Calculated properties

Experiment gives PtTe2 (P-3m1) a formation enthalpy of -14 kcal/mol (298 K). According to r²SCAN+rVV10, PtTe2 (space group P-3m1) has a formation energy of -0.43 eV per atom.
According to r²SCAN+rVV10, AgAlGeTe4 (space group I-4) has a formation energy of -0.25 eV per atom.
According to r2SCAN, zirconium copper germanide (Zr4CuGe) (space group P4/mcc) has a formation energy of -0.43 eV per atom.
According to HSE06, OPYZn (space group R-3m) has a formation energy of -2.01 eV per atom.
In the lab, AgGaTe2 (I-42d) shows a formation enthalpy of -140.2 kJ/mol. According to HSEsol, chalcopyrite AgGaTe2 has a formation energy of -0.37 eV per atom.
In the lab, CoP (Pnma) shows a formation enthalpy of -35 kcal/mol (298 K). According to r2SCAN, MnP-type CoP has a formation energy of -0.51 eV per atom.
According to r2SCAN, scandium magnesium carbide (Sc3MgC4) (space group Immm) has a formation energy of -0.01 eV per atom.
According to r²SCAN+rVV10, cadmium manganese telluride (Cd2MnTe3) (space group Imm2) has a formation energy of -0.53 eV per atom.
Experiment gives MgSe (rocksalt, Fm-3m) a formation enthalpy of -272.3 kJ/mol (298 K). At the r2SCAN level, zinc-blende MgSe (space group F-43m) shows a formation energy of -1.47 eV per atom.
Measurements on La5Sb3 (P63/mcm) find a formation enthalpy of -853.7 kJ/mol (300 K, direct-reaction isoperibol calorimetry). At the r2SCAN level, lanthanum antimonide (La5Sb3) (space group P63/mcm) shows a formation energy of -1.18 eV per atom.
Measurements on O3SiSr (monoclinic, C2) find a formation enthalpy of -1634 kJ/mol (298 K). At the r2SCAN level, O3SiSr (space group C2/c) shows a formation energy of -3.19 eV per atom.
At the r2SCAN level, CsCa(NO2)3 (space group R3) shows a formation energy of -1.10 eV per atom.